Calculated properties

DFT (LDA) gives Cd1 Fe2 Y3 (P4/mmm) (lattice parameters set to Y3Fe2Zn values) a density of states within about 0.2 eV of the Fermi energy of 1.212 states/eV per atom, a DOS spin polarization near E_F of -27.26 % and a largest atomic spin magnetic moment of 0.292 μ_B. Experiment gives Mn2O3 (Pbca) an ordered moment of 3.1 μB (for Mn, 2 K, neutron powder diffraction). DFT-PBEsol gives corundum-type Mn2O3 a density of states within about 0.2 eV of the Fermi energy of 0.617 states/eV per atom, a DOS spin polarization near E_F of -96.40 % and a largest atomic spin magnetic moment of 1.776 μ_B. TASK gives Mo1 S3 (Imma) a density of states within about 0.2 eV of the Fermi energy of 0.592 states/eV per atom. DFT-PBEsol predicts that Heusler ZrRu2Sn has a density of states within about 0.2 eV of the Fermi energy of 0.114 states/eV per atom. DFT-PBEsol gives Ag1 Cu1 S1 (P6_3/mmc) (lattice parameters set to NaCuS values) a density of states within about 0.2 eV of the Fermi energy of 0.085 states/eV per atom. DFT (LDA) gives Cu1 Nb1 (Cmcm) (lattice parameters set to NbIr values) a density of states within about 0.2 eV of the Fermi energy of 1.011 states/eV per atom and a mean magnitude of the group velocity on the Fermi surface of 2.598 10⁵ m/s. Experiment gives unstrained Ta (Im-3m) a plasma energy of 7.2 eV (295 K, Drude fit) and a plasma energy of 6.2 eV. MS-PBEl gives Ta (Im-3m) (uniaxial [111] strain of +1.2%) a density of states within about 0.2 eV of the Fermi energy of 1.335 states/eV per atom, a mean magnitude of the group velocity on the Fermi surface of 6.058 10⁵ m/s, a directionally averaged bare plasma frequency of 9.119 eV, an ω_p (basal plane) of 9.126 eV, a Drude plasma frequency for light polarized along c of 9.107 eV and a bulk resistivity × MFP, directional mean of 4.129 10⁻¹⁶ Ω m². DFT-PBEsol gives Cu1 Ga1 V2 (Pmmm) a density of states within about 0.2 eV of the Fermi energy of 0.820 states/eV per atom, a mean magnitude of the group velocity on the Fermi surface of 3.074 10⁵ m/s, an isotropic shear modulus μ (Hill approximation) of 65.68 GPa, a Hill-averaged Young's modulus of 175.4 GPa, a directionally averaged bare plasma frequency of 4.737 eV and a bulk resistivity × MFP, directional mean of 8.438 10⁻¹⁶ Ω m². LDA (VWN) gives CaAuGe (P-6m2) (on the lattice of BaAuGe) a density of states within about 0.2 eV of the Fermi energy of 0.499 states/eV per atom and a mean magnitude of the group velocity on the Fermi surface of 6.143 10⁵ m/s. HISS+SOC gives Ca1 Ga3 Li1 Ru1 (R3m) a density of states within about 0.2 eV of the Fermi energy of 0.384 states/eV per atom. DFT-r2SCAN predicts that Al1 Cu1 Pt2 (P4/mmm) has a density of states within about 0.2 eV of the Fermi energy of 0.186 states/eV per atom, a mean magnitude of the group velocity on the Fermi surface of 6.707 10⁵ m/s, a directionally averaged bare plasma frequency of 4.320 eV, an ω_p (basal plane) of 3.798 eV, a Drude plasma frequency for light polarized along c of 5.210 eV and a bulk resistivity × MFP, directional mean of 20.69 10⁻¹⁶ Ω m². TPSS predicts that Ir1 Rh1 (R-3m) has a density of states within about 0.2 eV of the Fermi energy of 1.155 states/eV per atom and a mean magnitude of the group velocity on the Fermi surface of 6.046 10⁵ m/s. r²SCAN+D3(BJ) gives S2 Se4 Ti3 (P3m1) ((0001) in-plane biaxial strain of +0.5%) a density of states within about 0.2 eV of the Fermi energy of 0.192 states/eV per atom, an E(ε) − E(0) of 0.421 meV per atom and a half-trace of the in-plane stress tensor (compression negative) of 0.721 GPa. AM05 predicts that B1 Ga1 Ta2 (R3m) has a density of states within about 0.2 eV of the Fermi energy of 0.314 states/eV per atom and a mean magnitude of the group velocity on the Fermi surface of 4.967 10⁵ m/s. r²SCAN+D3(BJ) gives Pb4SiGe3 (P3m1) a density of states within about 0.2 eV of the Fermi energy of 0.138 states/eV per atom. DFT-PBEsol predicts that AuCu2Zn (I-4m2) has a density of states within about 0.2 eV of the Fermi energy of 0.295 states/eV per atom, a mean magnitude of the group velocity on the Fermi surface of 10.99 10⁵ m/s, an isotropic shear modulus μ (Hill approximation) of 39.40 GPa, a Hill-averaged Young's modulus of 109.0 GPa, a single-crystal elastic constant C11 of 180.1 GPa and a single-crystal elastic constant C12 of 144.9 GPa. DFT-PBEsol predicts that Au5 Pd1 (P4/mmm) has a density of states within about 0.2 eV of the Fermi energy of 0.338 states/eV per atom. DFT-HSE06 predicts that Ga1 Mo6 Ti1 (Amm2) (remark: doubtful: the average over energy may be far from the value at the Fermi level itself, and can even change the other way) has a density of states within about 0.2 eV of the Fermi energy of 0.648 states/eV per atom. DFT-PBEsol gives Ni2Ge (P63/mmc) (+2% biaxial strain in the (0001) plane) a density of states within about 0.2 eV of the Fermi energy of 0.620 states/eV per atom, an E(ε) − E(0) of 12.32 meV per atom and a half-trace of the in-plane stress tensor (compression negative) of 8.337 GPa. mBEEF gives HfZrTi2N4 (Pmm2) a density of states within about 0.2 eV of the Fermi energy of 0.274 states/eV per atom. AM05 predicts that ZrV5 (Cmmm) has a density of states within about 0.2 eV of the Fermi energy of 1.734 states/eV per atom. DFT (LDA) predicts that Ag1 Mg4 Rh1 (P4/mmm) has a density of states within about 0.2 eV of the Fermi energy of 0.277 states/eV per atom. AM05 predicts that Hf2 Mn1 Pt4 V1 (Cmmm) (lattice parameters set to Mo2MnVPt4 values) has a density of states within about 0.2 eV of the Fermi energy of 0.768 states/eV per atom, a DOS spin polarization near E_F of -17.17 % and a largest atomic spin magnetic moment of 2.926 μ_B. SCAN predicts that Au2 Cu1 In1 (P4/mmm) has a density of states within about 0.2 eV of the Fermi energy of 0.275 states/eV per atom and a mean magnitude of the group velocity on the Fermi surface of 11.89 10⁵ m/s.